PbMnF4 (Fdd2) / PBE+U / net moment: 0.0 μB per atom
CoNiPt6 intermetallic (Fm-3m) / DFT (r2SCAN) / volume: 14 Å³ per atom
NaFe2Pd3 intermetallic (P6/mmm) / DFT (r2SCAN) / volume: 17 Å³ per atom
LaZrZn7 intermetallic (R-3m) / DFT (r2SCAN) / largest atomic moment: 0.62 μB / magnetisation: 0.00 T / size of the spin polarisation at Fermi level: 0.0 % / lead of parallel spins over the best other order: -3 meV per magnetic atom
Cl7Co2Cs3O4 (Cmm2) / r²SCAN+U+rVV10 / density: 3.50 g/cm³
BiAu3I6 (P-1) / hybrid DFT (HSE06) / theoretical least direct gap: 2.02 eV
ordered In0.5Al0.5F2 (P6222) / DFT-PBE / theoretical least direct gap: 4.35 eV
Fe2O(PO4) (I41md), transition: Néel / r²SCAN fit to orders / mean-field Néel temperature by the fit to orders: 970 K / Curie-Weiss temperature by the fit to orders: 365 K / magnon bandwidth by the fit to orders: 237 meV / magnon speed by the fit to orders: 16.5 km/s
Cs2S5Si2 (C2) / r²SCAN+rVV10 / volume: 27 Å³ per atom
thorium platinum silicide (ThPtSi) (I41md) / DFT (r2SCAN) / density: 11.80 g/cm³ / energy above competing phases: -59 meV/atom / cohesive energy: 6.69 eV/atom / states at Fermi level: 0.71 per eV per atom
LaNbO4 (I41/amd) / DFT (r2SCAN) / net moment: 0.0 μB per atom
potassium iron oxide (KFeO2) (Pna21), double counting: following, kelvin: 600 / PBEsol+DMFT at 600 K, paramagnetic / paramagnet's gap by DMFT: 4.0 eV / paramagnet's largest lasting local moment along one axis by DMFT: 4.6 μB / largest instantaneous local moment along one axis by DMFT: 4.68 μB
LiAg3ZnAl intermetallic (I4/mmm) / DFT (r2SCAN) / net moment: 0.0 μB per atom
strontium gold aluminum silicide (SrAuAl2Si) (I4mm) / DFT (r2SCAN) / volume: 20 Å³ per atom
Br2I3Ta (P63/mmc) / optB86b-vdW / density: 4.65 g/cm³ / energy above competing phases: 77 meV/atom
BiITe (C2/m) / G0W0 with spin-orbit coupling / theoretical band gap: 1.1 eV [observed: BiITe (trigonal layered ambient-pressure phase, P3m1): band gap = 0.38 eV]
ordered W0.5Mo0.5Si2 (P6222) / DFT-PBE / energy of formation: -0.4 eV per atom
Li7NO10Si2 (Cm) / DFT (r2SCAN) / net moment: 0.0 μB per atom
Co4GeSi2Ti3 (P3m1) / DFT (r2SCAN) / energy of formation: -0.6 eV per atom
Cs2MnBr6 (Fm-3m) / DFT-PBE / energy of formation: -1.2 eV per atom
lithium gallium silicide (Li7GaSi2) (R-3m) / DFT (r2SCAN) / net moment: 0.0 μB per atom
AsCoCrO5 (C2/c) / r²SCAN+U / energy above competing phases: 32 meV/atom
silver osmium bromide (AgOsBr6) (R-3) / r²SCAN+rVV10 / density: 6.05 g/cm³ / energy above competing phases: -1 meV/atom / cohesive energy: 2.85 eV/atom
As2O11Si4 (P3m1) / r²SCAN+rVV10 / theoretical band gap: 4.6 eV